First-principles data

Within hybrid DFT (HSE06), wurtzite BeO (P63mc) (on the r2SCAN structure) is found to have a calculated direct band gap of 9.58 eV. When it is measured, the band gap is 10.59 eV (ground-state structure, not zinc-blende; at Γ).
Within PBE+D3, tetragonal LaOCl (P4/nmm) is found to have an a of 4.100 Å and a lattice constant c of 6.882 Å. Experiment gives LaOCl (P4/nmm) a = 4.109, c = 6.865 Å (PbFCl type).
K2ReH9 (#189) was studied in optB86b-vdW, where its E_f equals -0.3 eV/atom.
Within DFT (r2SCAN), cubic SiB6 is found to have an a of 4.128 Å. Measurements on SiB6 (Pm-3m) find a = 4.13 Å (diffraction).
Within vdW-DF3-opt2, szomolnokite (FeSO4·H2O) (#15) is found to have an a of 6.962 Å, a b-axis lattice constant of 7.648 Å, a lattice constant c of 7.568 Å and a crystallographic angle β of 116.27 °. Experimentally, FeSO4·H2O (C2/c) has a = 7.086, b = 7.55 Å (295 K, synchrotron powder X-ray diffraction, on the paper's own axes).
Within r²SCAN, Reuss's bound at 300 K, YGG (Y3Ga5O12) is found to have a bulk modulus of 168 GPa. When it is measured, the bulk modulus is 175 GPa (garnet, single crystal, from measured elastic constants, Brillouin scattering).
Within DFT (LDA), Nb2CAs MAX phase is found to have a polycrystalline shear modulus G of 133 GPa, an isotropic modulus of elasticity E of 336 GPa, a polycrystalline Poisson's ratio ν of 0.260, an elastic stiffness c11 of 368 GPa, an elastic stiffness c12 of 124 GPa and an elastic stiffness c13 of 188 GPa.
B2 LuIr (#221) was studied in AM05, where its a equals 3.312 Å. Experiment gives it a = 3.33 Å (CsCl type).
Within revPBE+D3, Yb2CdS4 (Fd-3m) is found to have a cell volume per atom of 24 Å³ per atom. When Yb2CdS4 (Fd-3m) is measured, the volume is 24.24 Å³/atom (diffraction).
cubic SrTiO3 (Pm-3m) was studied in SCAN, where its E_f equals -3.5 eV/atom. As measured, it has a formation enthalpy of -398.9 kcal/mol, or -3.46 eV/atom.
Within B3LYP, LiFePO4 (Pnma) is found to have an a of 10.447 Å, a b-axis lattice constant of 6.037 Å and a lattice constant c of 4.725 Å. Experiment gives it a = 10.336, b = 6.007, c = 4.695 Å (powder X-ray diffraction, on the paper's own axes).
Within DFT-PBEsol, B2 ScRh (#221) is found to have an a of 3.185 Å. In experiments on it, a = 3.206 Å (experimental lattice constant quoted from earlier work).
Within r²SCAN+D3, Ni3Sn-type Mg3Cd is found to have an E_f of -0.1 eV/atom. In experiments on it, the formation enthalpy is -22.6 kJ/mol for Mg3Cd (298 K).
Within B3LYP, rock salt BaSe (#225) is found to have an elastic stiffness c33 of 75.5 GPa, an elastic stiffness c44 of 17.2 GPa and an elastic stiffness c66 of 17.2 GPa.
Pb4Ga4GeS12 (P-421c) was studied in rVV10, where its E_f equals -0.6 eV/atom.
Within PBE0, TbMnO3 (#62) (remark: 4f levels left out) is found to have a calculated direct band gap of 3.88 eV. Experimentally, it has a smallest direct gap of 1.7 eV (single crystal, 295 K, ellipsometry).